| crystal | space group | system | method | remark | result | expt. |
|---|---|---|---|---|---|---|
| TiWMoAl9 | Fmm2 | neutral Al vacancy (next to 8 Al, 1 Mo, 1 Ti and 2 W), 36-atom cell | DFT-r2SCAN | - | near-Fermi-level density of states (DOS, window half-width ≈ 0.4 eV) 0.238 states/eV per atom | - |
| MgZn5SSe5 | Pm | Te substituting for Se (site 5 of 5), 1 in 10 | DFT-HSE06 | - | calculated widest DOS gap near the Fermi level E_F 2.296 eV; calculated highest occupied to lowest unoccupied eigenvalue gap 2.296 eV | - |
| (110) V2CoPd surface | P4/mmm, No. 123 | 7.4 Å film | DFT-HSE06 | doubtful: it includes the strain energy of another functional's geometry | specific surface energy 2.37 J/m^2 | - |
| NaAlP2Se6 | - | neutral aluminum monovacancy in a sheet, 40-atom cell, from the pure elements | DFT-HSE06 | doubtful: it includes the strain energy of another functional's geometry | formation energy 5.81 eV | - |
| WMoGe4 | - | (110) slab, about 9 Å thick, with Ta for the outermost Mo | optB88-vdW | - | near-Fermi-level density of states (DOS, window half-width ≈ 0.2 eV) 0.679 states/eV per atom | - |
| Mg6ZnGa | C2/m, No. 12 | neutral antisite gallium on the zinc sublattice, 32-atom cell | DFT-HSE06 | - | near-Fermi-level density of states (DOS, window half-width ≈ 0.4 eV) 0.346 states/eV per atom | - |
| HZn2BO4 | P21, No. 4 | neutral boron monovacancy, 32-atom cell | DFT-r2SCAN | - | cell spin magnetic moment 1 Bohr magnetons; highest spin magnetic moment among all atomic sites 0.751 Bohr magnetons | - |
| K2NaSbCl6 | R3, No. 146 | radium on the potassium site (site 2 of 2), 1 in 8 | DFT-HSE06 | doubtful: it includes the strain energy of another functional's geometry | substitutional energy -0.17 eV | - |
| Al6AsSb5 | C2 | (100) surface, 6.4 Å film | DFT-HSE06 | - | calculated band-gap energy 0.66 eV | - |
| YInAlN3 | P21, No. 4 | neutral antisite aluminum on the yttrium sublattice, 36-atom cell | r2SCAN-L | - | calculated widest DOS gap near the Fermi level E_F 1.969 eV; calculated highest occupied to lowest unoccupied eigenvalue gap 1.969 eV | - |
| Cd2Hg3Te5 | Cm, No. 8 | neutral cadmium monovacancy, 30-atom cell, from the pure elements | DFT-HSE06 | doubtful: it includes the strain energy of another functional's geometry | formation energy 3.03 eV | - |
| (100) Pd2PtSn2 surface | Cmc21, No. 36 | 4.3 Å film | DFT-HSE06 | - | calculated band-gap energy 0.00 eV | - |
| FePt4Pd | P4/mmm | (110) surface, 3.9 Å film | DFT-HSE06 | doubtful: it includes the strain energy of another functional's geometry | specific surface energy 2.02 J/m^2 | - |
| MgNb4O10 | P1, No. 1 | titanium on the niobium site (site 4 of 4), 1 in 8 | AM05 | - | substitutional energy -1.33 eV | - |
| TaPt2S2Se4 | Cm, No. 8 | ultrathin sheet, 2 layers | HISS | - | near-Fermi-level density of states (DOS, window half-width ≈ 0.2 eV) 0.273 states/eV per atom | - |
| C15 NbCr2 | Fd-3m, No. 227 | cadmium on the chromium site, 1 in 16 | r2SCAN+rVV10 | - | near-Fermi-level density of states (DOS, window half-width ≈ 0.4 eV) 0.901 states/eV per atom | - |
| Rb2NiCl5 | I4mm | (100) surface, 10.5 Å film | DFT-HSE06 | - | ionization potential 7.58 eV | - |
| RbKAu2 | Amm2 | (010) surface, 14.1 Å film | DFT-PBEsol | - | work function φ 2.52 eV | - |
| (11-20) Sc2PBi surface | R-3m, No. 166 | 5.7 Å film | BEEF-vdW | doubtful: it includes the strain energy of another functional's geometry | specific surface energy 1.15 J/m^2 | - |
| LaOs2B2 | Fddd | - | DFT-r2SCAN | - | near-Fermi-level density of states (DOS, window half-width ≈ 0.4 eV) 0.413 states/eV per atom | - |
| V7Rh | I4/mmm, No. 139 | molybdenum on the vanadium site (next to 1 Rh and 13 V), 1 in 28 | PET-OMat-S (machine-learned potential) | - | substitutional energy -0.08 eV | - |
| Sn3GeSi12 | Cm, No. 8 | neutral tin monovacancy (next to 3 Si and 1 Sn), 32-atom cell | DFT-r2SCAN | - | near-Fermi-level density of states (DOS, window half-width ≈ 0.4 eV) 0.127 states/eV per atom | - |
| chalcopyrite zinc germanium arsenide | I-42d, No. 122 | - | r2SCANh | - | calculated band-gap energy 1.12 eV | band gap 1.15 eV |
| PdNiGeSi | Pmc21 | - | PET-OMat-S (machine-learned potential) | - | frequency of the lowest Γ-point optical mode (negative values denote imaginary frequencies) 96.52 cm⁻¹ | - |